cubic Cu3N: calculated and measured properties

### Bulk modulus
| source | value | notes |
|---|---|---|
| r²SCAN | 129 GPa | calculated |
| HSE06 | 117 GPa | calculated |
| PBEsol+D3(BJ) | 143.7 GPa | calculated |
| GGA-PBEsol | 133.1 GPa | calculated |
| LDA | 143.4 GPa | calculated |
| PET-OMat-S (machine-learned potential) | 122.6 GPa | calculated |
| expt. | 114 GPa | powder, synchrotron X-ray diffraction in a diamond anvil cell |

### Lattice constant a
| source | value | notes |
|---|---|---|
| AM05 | 3.77 Å | calculated |
| revTPSS | 3.779 Å | calculated |
| BEEF-vdW | 3.862 Å | calculated |
| LDA | 3.721 Å | calculated |
| r2SCAN0 | 3.797 Å | calculated |
| PBE0 | 3.819 Å | calculated |
| r²SCAN | 3.788 Å | calculated |
| rVV10 | 3.852 Å | calculated |
| HSE06 | 3.818 Å | calculated |
| GGA-PBEsol | 3.77 Å | calculated |
| HSEsol | 3.775 Å | calculated |
| optB86b-vdW | 3.803 Å | calculated |
| GGA-PBE | 3.827 Å | calculated |
| B3LYP | 3.87 Å | calculated |
| expt. | 3.817 Å | anti-ReO3 |
| expt. | 3.807 Å | ReO3 type |

### Density
| source | value | notes |
|---|---|---|
| r2SCANh | 6.23 g/cm³ | calculated |
| HSE06 | 6.105 g/cm³ | calculated |
| GGA-PBEsol | 6.263 g/cm³ | calculated |
| r²SCAN | 6.258 g/cm³ | calculated |
| expt. | 6.12 g/cm³ | cubic, calculated (X-ray) density |